Crystal, Space group, Case, Functional, Remark, net magnetic moment μ [μ_B/atom], measured
nickel monoxide, R-3m, +1.5% [1-100] uniaxial strain, GGA-PBEsol, -, 0.00, -
BaFePtO6, P-31c, "AFM, alternating (0001) planes", GGA-PBEsol, doubtful, 0.00, -
CrHfF6, I4/mmm, -, N12, -, 0.50, -
zinc-blende manganese(II) telluride, -, "(111) biaxial strain, ε = +0.75%", MS-PBEl, -, 2.50, -
lanthanum chromate(V), I4_1/a, FM state, r2SCAN meta-GGA, -, 0.17, -
LaCoNb2O7Br, P4/mmm, -, HSEsol, -, 0.25, -
K2H4FeS2O10, P-1, -, PBEsol+U, -, 0.21, -
Sr3NiO4, R-3c, keeping the Ba3NiO4 lattice, r2SCAN meta-GGA, -, 0.25, -
GdCuOSe, P4/nmm, -, HSE06 hybrid DFT, -, 1.75, -
InNiGaF6, P312, -, r²SCAN+rVV10, -, 0.22, -
iron monoaluminide, Pnma, -, GGA-PBEsol, -, 0.91, -
YFeNi4, F-43m, -, r²SCAN+rVV10, -, 0.77, "YFeNi4 (alloy, P6/mmm): saturation moment per atom 0.6667 μB (4 K, magnetometry up to 21 kOe)"